Simulation summary

Within SevenNet-0 (machine-learned potential), Ga4GeLa2Pd2Si (space group Pmn2_1) ((2,2) superlattice) (remark: doubtful: the cells may differ in a second way, such as a distortion that only some of them made, so their differences needn't come from the stated change) is found to have a volume of 20 Å³ per atom. Within hybrid DFT (HSE06), rhombohedral potassium niobate (space group R3m) is found to have a volume of 13 Å³ per atom. When KNbO3 (P4mm) is measured, the volume is 12.98 Å³/atom (diffraction). MoS6Se2SnTa2 (space group Pm) ((1,1) superlattice) was studied in rev-vdW-DF2, where its volume equals 21 Å³ per atom. CoTa2 (space group I4/mcm) was studied in SCAN+rVV10, where its volume equals 15 Å³ per atom. When it is measured, the volume is 15.49 Å³/atom (diffraction). Au4BiIn4Sn (space group P3m1) ((1,1) superlattice) was studied in DFT (r2SCAN), where its volume equals 25 Å³ per atom. Ag2Cu2GaInSc2 (space group P-4m2) ((3,3) superlattice) was studied in hybrid DFT (HSE06), where its volume equals 17 Å³ per atom. t-zirconia was studied in PET-OMat-S+D3(BJ) (machine-learned potential), where its volume equals 11 Å³ per atom. In experiments on it, the volume is 11.13 Å³/atom (diffraction). Au3GaTe2Se2 (space group Fmm2) (1 + 1 superlattice) was studied in PET-OMat-S (machine-learned potential), where its volume equals 28 Å³ per atom. CdMgS2 (space group I-42d) was studied in PET-OMat-S (machine-learned potential), where its volume equals 25 Å³ per atom. Within MACE-MPA-0 (machine-learned potential), CuRh4 (space group I4/mmm) is found to have a volume of 14 Å³ per atom. Within DFT-PBEsol, CdMgSe2 (space group C2/m) is found to have a volume of 21 Å³ per atom. Nb2S3 (space group P2_1/m) was studied in PET-MAD-S 1.6 (machine-learned potential), where its volume equals 18 Å³ per atom.